DFT (PBE) run on orthorhombic CoAgC2 [No. 38] finished: volume = 10.9 Å^3/atom
PET-MAD-S 1.6 (machine-learned potential) run on hexagonal Ti3P2S3 [No. 189], -0.5% biaxial strain in the (0001) plane finished: volume = 16.9 Å^3/atom
GFN1-xTB (tight binding) run on hexagonal MoSSe [No. 186], +1.6% uniaxial strain along [1-100] (remark: doubtful: it relaxed to a cell whose proportions differ from the given one's by over 8%) finished: volume = 19.1 Å^3/atom
DFT (PBEsol) run on Co2NiSi6 [P-3m1], at 8 GPa finished: volume = 12.1 Å^3/atom
PET-OMat-S (machine-learned potential) run on orthorhombic Pt2Si (diplatinum silicide) [No. 62] finished: volume = 15.0 Å^3/atom; vs experiment: Pt2Si (I4/mmm): volume 15.49 Å³/atom (diffraction)
MACE-MPA-0 (machine-learned potential) run on hexagonal Sc12MnCoTe4 [No. 189], +1.5% biaxial strain in the (0001) plane finished: volume = 22.4 Å^3/atom
DFT (PBE) run on Fe7Ge4 [P-6m2], -1% biaxial strain in the (11-20) plane finished: volume = 12.8 Å^3/atom
DFT (PBEsol) run on orthorhombic Y3Sc4GaN8 [No. 47], +2% uniaxial strain along [100] finished: volume = 12.4 Å^3/atom